Mo2C (Pbcn): theory against experiment

Electron-phonon coupling. Calculations give 0.69 with linear response in r2SCAN and 0.69 with r²SCAN. Experiment gives 0.51 (polycrystal, by McMillan's formula, inverted McMillan formula).

Longitudinal speed of sound. Calculations give 7.54 km/s with r²SCAN. Experiment gives 6.906 km/s (polycrystal, ultrasonic pulse-echo).

Shear modulus. Calculations give 159 GPa with r2SCAN+rVV10, 166 GPa with LDA and 156 GPa with r²SCAN. Measurements give 139 GPa (ultrasonic pulse-echo).

Transverse speed of sound. Calculations give 4.15 km/s with r²SCAN. Experiment gives 3.905 km/s (polycrystal, ultrasonic pulse-echo).

Mean speed of sound. Calculations give 4.63 km/s with r²SCAN. Measurements give 4.343 km/s (polycrystal, ultrasonic pulse-echo).